Calculated properties

AgFNa2Po in P4/mmm
functional: DFT (LDA)
calculated band gap: 0.00 eV

PtS6SnTi in R3, 2 GPa
functional: r2SCAN+D3(BJ)
lattice constant a: 6.088 Å
lattice constant c: 16.55 Å
density: 5.196 g/cm³
mean distance to the nearest neighbour: 2.406 Å
shortest distance from S to its first shell of neighbours: 2.386 Å
longest distance from S to its first shell of neighbours: 2.561 Å

AgAl3 in Pmmm, with the lattice vectors of NiAl3
functional: DFT-PBEsol
density of states within about 0.2 eV of the Fermi level: 0.347 states/eV per atom

As4GePb2Sn in I-4
functional: DFT-r2SCAN
lowest optical phonon at the zone centre (negative if imaginary): 36.32 cm⁻¹

AlCaIn in P-62m
functional: rSCAN
remark: doubtful
density of states within about 0.2 eV of the Fermi level: 0.363 states/eV per atom

AlGa2SbTe3 in Cm
functional: optB86b-vdW
remark: doubtful: it includes the strain energy of another functional's geometry
energy of formation: -0.26 eV/atom

Al3GaN3P in Cm
functional: DFT-PBEsol
energy of formation: -0.81 eV/atom

F5LiTl4 in I4/m
functional: r2SCANh+SOC
calculated smallest direct gap: 3.275 eV

Ag2CdI4 in P-42m
functional: DFT-PBEsol
lowest optical phonon at the zone centre (negative if imaginary): 29.01 cm⁻¹
mean electronic relative permittivity: 5.083
long-wavelength refractive index (mean over directions): 2.255
birefringence (extraordinary less ordinary index): 0.004

CoPd5 in Cmmm
functional: PET-OMat-S (machine-learned potential)
volume: 14.7 Å³/atom

InLuZn in P-62m
functional: SevenNet-l3i5 (machine-learned potential)
volume: 21.7 Å³/atom

AgAu2C6LiNa2 in C2
functional: DFT-r2SCAN
static permittivity: 6.0

Ba2CN2BrCl in Cm
functional: DFT-PBEsol
static permittivity: 8.2

Al3Bi2GaP2 in C2
functional: PET-MAD-S 1.6 (machine-learned potential)
transverse speed of sound in a polycrystal: 2.569 km/s
elastic Debye temperature: 288.5 K

AlAs2B4Sb3 in Imm2
functional: DFT-PBEsol
bulk modulus: 87 GPa

epsilon-Mn4N, +0.5% strain applied along the [001] axis
functional: DFT-HSE06
volume: 13.6 Å³/atom
lab value: unstrained Mn4N (Pm-3m): volume = 11.57 Å³/atom (diffraction)

AgAsCl6K in C2
functional: SevenNet-l3i5 (machine-learned potential)
energy of formation: -0.91 eV/atom

AlFeNiTi in F-43m, +4.5% (001) biaxial strain
functional: DFT (LDA)
net moment: 0.00 μB/atom

Cu2Ga2SSe3 in C2
functional: DFT-r2SCAN
hole mass (harmonic mean over directions): 0.281 m_e
shear modulus (Hill average): 33.88 GPa
Young's modulus (Hill average): 88.07 GPa
Poisson's ratio (Hill average): 0.300
longitudinal speed of sound in a polycrystal: 4.727 km/s

CO in P2_13
functional: rVV10
remark: without LO-TO splitting
top optical phonon: 2107 cm-1
lab value: highest zone-centre phonon = 2139 cm⁻¹ (Raman scattering)

LiZrNO in Pmmn
functional: DFT-r2SCAN
energy of formation: -2.37 eV/atom

Pt2ScZn3 in P6/mmm, (0001) plane strained biaxially by +1%, remaining dimensions unchanged
functional: WC
density of states within about 0.2 eV of the Fermi level: 0.558 states/eV per atom

VZn5 in Cmmm
functional: DFT-HSE06
lowest optical phonon at the zone centre (negative if imaginary): 122.9 cm⁻¹

L12 CrPd3
functional: DFT-PBEsol
remark: not the ground state
volume: 14.1 Å³/atom

Ag2O2Pb in C2/c, (010) plane strained biaxially by +2.4%, remaining dimensions unchanged
functional: DD-PBE0
calculated smallest direct gap: 2.768 eV

B1 CV
functional: PET-MAD-S 1.6 (machine-learned potential)
volume: 8.9 Å³/atom
lab value: volume = 9.14 Å³/atom (diffraction)

ScIr3Al2 in P4/mmm
functional: DFT-PBEsol
elastic constant C33: 275.2 GPa
elastic constant C44: 119.0 GPa
Drude plasma energy (mean over directions): 3.566 eV
Drude plasma energy (in the basal plane): 3.870 eV
Drude plasma energy (along c): 2.860 eV
resistivity times mean free path, ρλ (mean over directions): 25.67 10⁻¹⁶ Ω m²

Cd3MgS2Se2 in R3m
functional: DFT-PBEsol
elastic Debye temperature: 211.8 K

AsKNa2 in Fm-3m
functional: DFT-PBEsol
remark: without LO-TO splitting
top optical phonon: 166 cm-1

CaIrMnSi2 in I-4m2
functional: optB88-vdW
density of states within about 0.2 eV of the Fermi level: 0.543 states/eV per atom
spin polarisation near the Fermi level: -40.07 %
largest spin moment on one atom: 2.375 μB

Ba2ZnO3 in Immm
functional: DFT-HSE06
energy of formation: -2.15 eV/atom

MoGe in Pm-3m
functional: MS2
remark: doubtful
mean Fermi velocity: 4.081 10⁵ m/s